First-principles data

Crystal & Space group & Case & measured & Functional & Remark & Result \\
\hline
kesterite Cu2ZnSnSe4 & - & under +4.5% shear between [110] and [001] & unstrained Cu2ZnSnSe4 (kesterite, I-4): band gap 1.0 eV (approximate value) & HSE06 & - & calculated direct band gap 0.826 eV; E_strain 5.566 meV/atom; τ_shear 1.690 GPa \\
Ga3BP4 & No. 115 & (001) in-plane biaxial strain of +2.25% & - & rSCAN & - & E_strain 10.07 meV/atom; avg. in-plane stress (+ = tension) 3.826 GPa \\
LaRuRhAs2 & No. 119 & - & - & r²SCAN & - & cell volume per atom 19.3 Å3/atom \\
TiTaMnNi & F-43m & - & - & r²SCAN & - & density 10.39 g/cm3; mean nearest-neighbour (NN) spacing 2.610 angstrom; unit cell dimension a 6.027 angstrom; average nearest-neighbor distance at the 8-coordinate Ni site 2.610 angstrom \\
KRbLaYTe3S & No. 6 & - & - & HSE06 & - & calculated electronic band gap 2.23 eV \\
KTe & No. 55 & same cell size and shape as RbTe & - & r²SCAN & without LO-TO splitting & maximum zone-center phonon frequency (no LO-TO splitting) 157 cm⁻¹ \\
CaAg3Ga & No. 107 & same cell size and shape as BaAg3Ga & - & r²SCAN & - & DOS near E_F (about ±0.2 eV) 0.434 states/eV per atom \\
chalcopyrite ZnSnP2 & - & uniaxial strain ε = -3% along [110] & unstrained ZnSnP2 (I-42d): band gap 1.67 eV (295 K, band-to-band photoluminescence) & GLLB-SC & - & calculated direct band gap 1.425 eV \\
GaBiTeSe & No. 8 & - & - & r²SCAN & - & mean bond length at the Te site for 6-fold coordination 3.139 angstrom; mean bond length at the Se site for 6-fold coordination 3.025 angstrom \\
ZrCo4Cu & No. 216 & - & - & GGA-PBEsol & - & bulk modulus 187 GPa \\
Ni4GaAs3 & P-6m2 & - & - & HSE12s+SOC & - & DOS near E_F (about ±0.2 eV) 0.300 states/eV per atom \\
CoNi5 & P4/mmm & -0.8% uniaxial strain along [110] & - & GGA-PBEsol & without LO-TO splitting & maximum zone-center phonon frequency (no LO-TO splitting) 300 cm⁻¹ \\
Li4OI2 & No. 139 & - & - & PET-OMAD-S (machine-learned potential) & - & lowest optical phonon frequency at Γ (imaginary shown as negative) 87.30 cm⁻¹; directionally averaged lattice thermal conductivity κ_L at 300 K 1.748 W/mK; phonon thermal conductivity κ_ph in the plane normal to c at 300 K 2.338 W/mK; lattice contribution to the c-axis thermal conductivity at 300 K 0.567 W/mK; mean κ_lat of the monoisotopic crystal at T = 300 K 1.757 W/mK \\
MgCd4SSe4 & No. 160 & same cell size and shape as MgZn4SSe4 & - & PET-OMAD-S (machine-learned potential) & without LO-TO splitting & maximum zone-center phonon frequency (no LO-TO splitting) 385 cm⁻¹ \\
GaSbO3 & R3m & at 1.5 GPa & - & SG4 & without LO-TO splitting & maximum zone-center phonon frequency (no LO-TO splitting) 676 cm⁻¹ \\
Ti2RhPtSi2 & No. 187 & same cell size and shape as Ti2RhPtGa2 & - & HSE06 & - & DOS near E_F (about ±0.2 eV) 0.441 states/eV per atom \\
YTeF & No. 186 & - & - & SCAN+rVV10 & - & CBM effective mass 1.14 m₀ \\
SO3 & P21/c & - & - & r2SCAN+D3(BJ) & without LO-TO splitting & maximum zone-center phonon frequency (no LO-TO splitting) 1527 cm⁻¹ \\
B4AlN2As3 & No. 160 & - & - & GGA-PBEsol & - & formation energy from the elements -0.21 eV atom⁻¹ \\
FeCoPt2Ni4 & C222 & - & - & r²SCAN & - & net magnetic moment μ 1.14 μ_B/atom \\
Zr2VB4 & No. 71 & (001) in-plane biaxial strain of +2.4% & - & GGA-PBEsol & without LO-TO splitting & maximum zone-center phonon frequency (no LO-TO splitting) 884 cm⁻¹ \\
Sn2CuIn & No. 123 & - & - & LDA & doubtful & average electron speed at the Fermi level 10.77 10⁵ m/s \\
LaYO3 & No. 10 & - & - & SevenNet-l3i5 (machine-learned potential) & - & formation energy from the elements -3.44 eV atom⁻¹ \\
NaLiAg2HfS4 & No. 111 & biaxially strained by +2% in the (001) plane, cell otherwise fixed & - & SCAN & - & E_strain 4.894 meV/atom; avg. in-plane stress (+ = tension) 1.614 GPa \\
YGeNO2 & No. 74 & - & - & BLYP & doubtful: it includes the strain energy of another functional's geometry & formation energy from the elements -1.68 eV atom⁻¹ \\
KNaOsO4 & No. 82 & - & - & r²SCAN & - & calculated electronic band gap 1.46 eV \\
Li4Al3 & No. 71 & - & - & r²SCAN & - & DOS near E_F (about ±0.2 eV) 0.290 states/eV per atom \\
PbSiO4 & No. 113 & same cell size and shape as SnSiO4 & - & evGW@r2SCAN & - & calculated direct band gap 2.707 eV \\
BiSF & No. 186 & - & - & r2SCAN+D3(BJ)-ATM & without LO-TO splitting & maximum zone-center phonon frequency (no LO-TO splitting) 284 cm⁻¹ \\
ordered BeSe0.5S0.5 & No. 65 & - & - & GGA-PBEsol & - & CBM effective mass 0.46 m₀ \\
SnGeSTe & No. 160 & - & - & evGW0@r2SCAN & doubtful: the gap is so narrow that the bands may be crossed or inverted & calculated electronic band gap 0.10 eV \\
Zn3HfTi2N6 & No. 12 & - & - & PET-OMat-S (machine-learned potential) & - & cell volume per atom 10.8 Å3/atom \\